Formula	Symmetry	System	Functional	Remark	Result	experiment
NaLiCdO2	P3m1	+1.5% biaxial strain in the (11-20) plane	PBEsol	doubtful	mean high-frequency relative permittivity 4.543; mean long-wavelength refractive index 2.131	-
kesterite Cu2ZnSnSe4	I-4	under +3% shear between [110] and [001]	r2SCAN	without LO-TO splitting	highest phonon wavenumber at q = 0 (without LO–TO splitting) 226 cm⁻¹	unstrained Cu2ZnSnSe4 (I-4): highest zone-centre phonon = 236 cm⁻¹ (powder, Raman)
orthorhombic Sr4BiMoH4	Cmmm	-	HISS	-	atomic volume 23.6 Å^3/atom	-
monoclinic SeOF2	P21/m	under 4 GPa	HSE06+D3	-	lowest ω_opt(Γ) (< 0 if imaginary) 80.77 cm⁻¹	-
monoclinic Mg2Zn2SeS3	C2	-	r2SCAN	-	atomic volume 21.9 Å^3/atom	-
K2NiF4-type Ca2SiO4	I4/mmm	+2% biaxial strain in the (100) plane	r2SCAN	-	atomic volume 10.9 Å^3/atom	unstrained Ca2SiO4 (P21/c): volume = 12.33 Å³/atom (diffraction)
CuCdAlS3	Cm	+2% biaxial strain in the (001) plane, other dimensions held	r2SCAN	-	strain energy 8.274 meV atom⁻¹; half-trace of the in-plane stress tensor (compression negative) 3.091 GPa	-
MgZn5Te2Se4	Cm	-	PBEsol	-	computed bandgap energy 0.70 eV	-
Al3BN2As2	P3m1	on the lattice of Al3BN2P2	MACE-MPA-0 (machine-learned potential)	-	lowest ω_opt(Γ) (< 0 if imaginary) 69.08 cm⁻¹	-
cubic NiGe	P213	-	LDA	-	atomic volume 12.3 Å^3/atom	NiGe (Pnma): volume = 13.40 Å³/atom (diffraction)
monoclinic NaLa2InTe4	P2/m	-	r2SCAN	-	atomic volume 36.5 Å^3/atom	-
Y4Se3O4	Amm2	on the lattice of La4Se3O4	PBEsol0	doubtful: the k-mesh, or the interpolation on it, may be too coarse	computed direct gap E_g,dir 2.750 eV	-